formula & space group & case & theory & result & lab value \\
\hline
BaLuNi$_2$O$_5$ & No. 123 & - & PBE+U & cell parameter a 3.857 Å; lattice constant c 7.575 Å & - \\
In$_3$GaTe$_2$Se$_2$ & - & isolated sheet, uniaxial ΔL/L$_0$ = +1% along the in-plane direction orthogonal to a shortest lattice vector & DFT (PBEsol) & cell parameter a 4.061 Å; unit-cell edge length b 7.101 Å; average nearest-neighbor distance 2.636 Å; z$_{max}$ − z$_{min}$ of the atomic positions 5.612 Å; shortest Te–X distance (X in the first shell) 2.676 Å; longest Te bond length in the first coordination shell 2.826 Å & - \\
La$_2$GeI$_2$ & No. 166 & - & r2SCAN+D3(BJ) & cell parameter a 4.471 Å; lattice constant c 32.54 Å; volumetric mass density 5.343 g/cc; average nearest-neighbor distance 3.167 Å & a = 4.465, c = 32.591 Å (diffraction) \\
Cd$_3$Al$_2$Ge$_3$C$_2$ & No. 187 & at a pressure of 3 GPa & r2SCAN meta-GGA & cell parameter a 3.756 Å; lattice constant c 14.96 Å; volumetric mass density 5.749 g/cc; average nearest-neighbor distance 2.228 Å & - \\
BST 50/50 & No. 6 & uniaxial strain ε = +3% along [100] & DFT (PBE) & cell parameter a 4.155 Å; unit-cell edge length b 3.948 Å; lattice constant c 7.923 Å; volumetric mass density 5.323 g/cc; average nearest-neighbor distance 2.060 Å; shortest Ti–X distance (X in the first shell) 1.831 Å & - \\
silver mercuric iodide & No. 82 & biaxial ε$_∥$ = -1.2%, (001) plane & DFT (PBEsol) & cell parameter a 6.230 Å; lattice constant c 12.82 Å; volumetric mass density 6.165 g/cc; average nearest-neighbor distance 2.791 Å; shortest Ag–X distance (X in the first shell) 2.786 Å; longest Ag bond length in the first coordination shell 2.789 Å & unstrained Ag2HgI4 (I-4): a = 6.29, c = 12.55 Å (powder), density 6.02 g/cm³ \\
LaBiAl$_2$O$_6$ & No. 121 & - & DFT (PBEsol) & cell parameter a 5.311 Å; lattice constant c 7.610 Å; volumetric mass density 7.702 g/cc; average nearest-neighbor distance 2.016 Å & - \\
ordered Ge$_{1.5}$Si$_{1.5}$N$_4$ & No. 146 & biaxial ε$_∥$ = -4.5%, (0001) plane & DFT (PBEsol) & cell parameter a 8.950 Å; lattice constant c 5.901 Å; volumetric mass density 5.041 g/cc; average nearest-neighbor distance 1.730 Å; shortest N–X distance (X in the first shell) 1.709 Å; longest N bond length in the first coordination shell 1.830 Å & - \\
Ga$_8$Te$_2$Se$_5$S & No. 156 & - & PBE+D3(BJ) & cell parameter a 3.836 Å; lattice constant c 32.09 Å; volumetric mass density 5.034 g/cc; average nearest-neighbor distance 2.482 Å; shortest Ga–X distance (X in the first shell) 2.421 Å; longest Ga bond length in the first coordination shell 2.617 Å & - \\
SrCaHfZrO$_6$ & No. 216 & at a pressure of 6 GPa & r2SCAN meta-GGA & cell parameter a 8.133 Å; volumetric mass density 6.092 g/cc; average nearest-neighbor distance 2.195 Å; shortest Hf–X distance (X in the first shell) 2.023 Å; longest Hf bond length in the first coordination shell 2.023 Å; relative volume variation -3.164 % & - \\
CoHfTa$_2$O$_8$ & No. 3 & - & PBE+U & cell parameter a 4.792 Å; unit-cell edge length b 5.781 Å; lattice constant c 5.148 Å; conventional-cell β 90.80 ° & - \\
WMo$_2$VS$_8$ & No. 156 & uniaxial strain ε = +3% along [11-20] & PBE+D3(BJ) & cell parameter a 3.155 Å; lattice constant c 23.80 Å; volumetric mass density 5.429 g/cc; average nearest-neighbor distance 2.380 Å; shortest V–X distance (X in the first shell) 2.342 Å; longest V bond length in the first coordination shell 2.366 Å & - \\